Computed values

Q: What does DFT-PBE give for TiGe2 (space group Cmcm, #63) (compare: mixture)?
A: The equilibrium volume V_0 (GGA-PBE) is 16.39 A^3/atom and the GGA-PBE formation energy E_form is -0.411 eV per atom.
When TiGe2 (Fddd) is measured, the volume is 15.97 Å³/atom (diffraction).

Task: estimate the DFT-r2SCAN result for rhabdophane-type LaPO4.
Answer: ρ 3.97 g/cm3, energy relative to competing phases 36 meV/atom and cohesive energy per atom 6.38 eV per atom
In experiments on LaPO4 (monazite, P21/c), the density is 5.08 g/cm³ (calculated from cell).

Task: estimate the DFT-r2SCAN result for Na3SbO4 (space group P2/c, #13).
Answer: magnetization M 0.00 μ_B/atom

Q: What does DFT-r2SCAN give for ZrTi4Tc3 (space group P4/mmm, #123)?
A: The ρ is 7.34 g/cm3, the energy relative to competing phases is 16 meV/atom, the cohesive energy per atom is 5.81 eV per atom and the DOS at E_F is 0.55 per eV per atom.

Task: estimate the DFT-HSE06 result for Rb2TiO3 (space group Cmcm, #63).
Answer: theoretical E_g (direct) 5.23 eV

Task: estimate the GW (G0W0@r²SCAN) result for RbZnSb3O6 (space group P3).
Answer: theoretical band gap 3.64 eV

Q: What does DFT-r2SCAN give for MgHfBi (space group P4/nmm)?
A: The ratio of the second-smallest to the smallest plasma frequency is 14.9.

Task: estimate the r²SCAN, from the Fermi surface result for antiperovskite Co3ZnN.
Answer: mean intraband plasma frequency 3.55 eV